DFT results

## Al1 Cl1 Cu1 N1 (space group #156), Zn substitutional on Al (Zn_Al), Zn doping level: 11.1%
PBE results
lattice parameter a: 3.260 Å
c-axis length: 6.296 Å
average nearest-neighbor distance at the 3-coordinate dopant site: 2.009 Å
ΔV_atom/V_atom: 1.891 %

## Si4 Ta1 Ti3 (space group #47), W substitutional on Ti (W_Ti) (site 2 of 3), 1 out of 12
r²SCAN results
lattice parameter a: 3.552 Å
unit cell dimension b: 4.440 Å
c-axis length: 7.507 Å
average nearest-neighbor distance at the 12-coordinate dopant site: 2.772 Å
ΔV_atom/V_atom: 0.164 %

## Cl2 La1 N2 Nb1 (space group #160)
PBE+D3(BJ) results
lattice parameter a: 3.769 Å
c-axis length: 27.56 Å
mass per unit volume: 4.859 g/cm^3
average nearest-neighbour interatomic distance: 2.320 Å
average interlayer distance d: 9.186 Å

## C15 NbCr2 (space group Fd-3m), Ta substituting for Nb, 12.5% Ta
PBEsol results
lattice parameter a: 6.863 Å
average nearest-neighbor distance at the 16-coordinate dopant site: 2.874 Å
ΔV_atom/V_atom: -0.067 %

## rock-salt ScP (space group #225)
PBE results
lattice parameter a: 5.309 Å
mass per unit volume: 3.370 g/cm^3
average nearest-neighbour interatomic distance: 2.655 Å
shortest interatomic distance: 2.655 Å
measured: a = 5.313 Å (NaCl type, powder), density 3.28 g/cm³ (X-ray)

## C1 Hf2 N2 Zr1 (space group #44)
PBE results
lattice parameter a: 3.250 Å
unit cell dimension b: 4.586 Å
c-axis length: 9.769 Å
mass per unit volume: 11.14 g/cm^3
average nearest-neighbour interatomic distance: 2.273 Å
shortest interatomic distance: 2.259 Å

## EuCd2As2 (space group P-3m1)
PBEsol results
lattice parameter a: 4.418 Å
c-axis length: 7.084 Å
mass per unit volume: 7.304 g/cm^3
average nearest-neighbour interatomic distance: 2.772 Å
shortest interatomic distance: 2.699 Å
measured: a = 4.441, c = 7.325 Å (trigonal, CaAl2Si2-type, single crystal, 300 K, single-crystal X-ray diffraction)

## orthorhombic ZnSb
r²SCAN results
lattice parameter a: 6.217 Å
unit cell dimension b: 7.735 Å
c-axis length: 8.136 Å
measured: a = 6.218, b = 7.741, c = 8.115 Å (diffraction, on the paper's own axes)

## SnPb3S2Se2, sheet
PBE results
lattice parameter a: 4.416 Å
unit cell dimension b: 8.570 Å
average nearest-neighbour interatomic distance: 2.739 Å
thickness between the outermost atoms: 2.841 Å
avg. distance from S to its 3 NNs: 2.777 Å

## chalcopyrite MgSiN2 (space group I-42d)
PBEsol results
lattice parameter a: 4.611 Å
c-axis length: 7.995 Å

## Al2 La1 Lu5 O12 (space group #8)
r²SCAN results
lattice parameter a: 11.08 Å
unit cell dimension b: 8.696 Å
c-axis length: 5.347 Å
mass per unit volume: 8.117 g/cm^3
average nearest-neighbour interatomic distance: 1.977 Å
lattice parameter β (conventional cell): 90.47 °

## YSc5N6 (space group P-3m1), O substituting for N (site 3 of 3), 16.7% O
PBE results
lattice parameter a: 3.237 Å
c-axis length: 15.88 Å
average nearest-neighbor distance at the 6-coordinate dopant site: 2.324 Å
ΔV_atom/V_atom: -0.321 %